Calculated properties

Crystal & Space group & System & experiment & Theory & Remark & Volume per atom [A^3/atom] \\
\hline
B3PAs2 & Imm2 & +0.8% biaxial strain in the (100) plane & - & PBEsol & - & 13 \\
Ga1 S1 Se1 Tl1 & P$\bar{6}$m2 & +3% [11$\bar{2}$0] uniaxial strain & - & rVV10 & - & 27 \\
SrRu2SnO6 & P4/mmm & at 8 GPa & - & PBEsol & - & 12 \\
PtSi2C2Sn & Imm2 & +1% uniaxial strain along [100] & - & PBE & - & 14 \\
Ag2 Al1 As1 Zn2 & P4mm & - & - & PET-OMAD-S (machine-learned potential) & - & 17 \\
Sn2SeCTe5 & P3m1 & at 2 GPa & - & LDA & - & 26 \\
copper gallium oxide & P4mm & - & CuGaO2 (R-3m): volume = 11.32 Å³/atom (diffraction) & PBE+D3(BJ) & - & 12 \\
N2 O3 Zr3 & Cmc2$_1$ & under biaxial strain of +2% in the (100) plane & - & MACE-MPA-0 (machine-learned potential) & - & 15 \\
ordered NbAs$_{0.5}$P$_{0.5}$ & Cm & -4.5% [100] uniaxial strain & - & PBEsol & - & 16 \\
Na1 O6 Y1 Zr2 & Amm2 & under an applied pressure of 3 GPa & - & r2SCAN+D3(BJ) & - & 14 \\
As1 Cl1 Mg2 & R3m & - & - & PBE & - & 27 \\
ordered WS$_{0.75}$Se$_{1.25}$ & Cm & ordering with Cm symmetry, 45% of pairs unlike & - & r2SCAN+D3(BJ) & - & 20 \\
iron telluride & F$\bar{4}$3m & - & FeTe (P63/mmc): volume = 17.67 Å³/atom (diffraction) & SevenNet-0 (machine-learned potential) & not the ground state & 27 \\
hexagonal PtPb & - & - & volume = 21.49 Å³/atom (diffraction) & PBEsol & - & 22 \\
Cr1 N2 Zr1 & P$\bar{3}$m1 & - & - & PBE & not the ground state & 11 \\
ordered AlAs$_{0.5}$P$_{0.5}$ & P3m1 & ordering with P3m1 symmetry, 17% of pairs unlike & - & LDA & - & 21 \\
Ba1 O6 Pb1 Ti2 & Fm$\bar{3}$m & - & - & PBEsol & - & 12 \\
Hf1 Mo1 Na2 O6 & R3 & - & - & PET-OMAD-S (machine-learned potential) & - & 12 \\
Eu1 O6 Sr1 Ti2 & I$\bar{4}$2m & - & - & MACE-MPA-0 (machine-learned potential) & - & 12 \\
niobium digermanide & I4/mmm & - & - & LDA & - & 16 \\
Mg1 O6 Sn2 Zn1 & Pm & +1.5% [010] uniaxial strain & - & PBEsol & - & 12 \\
Ga1 In5 P6 & Pm & -3% [010] uniaxial strain & - & LDA & - & 24 \\
Ca3 Cd1 O4 & Cmmm & -1% [100] uniaxial strain & - & r2SCAN & - & 14 \\
W2TeO9 & Cmmm & - & - & PET-OMat-S (machine-learned potential) & - & 15 \\
tungsten disulfide & P6$_3$/mmc & under biaxial strain of -1% in the (0001) plane & unstrained WS2 (P63/mmc): volume = 17.68 Å³/atom (diffraction) & LDA & - & 17 \\
Bi2 S3 Sb2 Te3 & Cm & +1.5% [010] uniaxial strain & - & PET-MAD-S 1.6+D3(BJ) (machine-learned potential) & - & 30 \\
Ga1 N2 P1 & P$\bar{6}$2m & - & - & r2SCAN+rVV10 & - & 12 \\
As4 In6 P1 Sb1 & Pm & under biaxial strain of +1% in the (001) plane & - & r2SCAN & - & 30 \\
ordered Mg$_{0.2}$Zn$_{0.8}$O & I$\bar{4}$m2 & - & - & r2SCAN & - & 12 \\
Si8 Ti3 V1 & C222 & - & - & LDA & - & 13 \\
GaAl2N2As & I-4m2 & - & - & rev-vdW-DF2 & - & 15 \\
Al3Ta3N8 & Pm & -1.5% biaxial strain in the (001) plane & - & MACE-MPA-0 (machine-learned potential) & - & 13 \\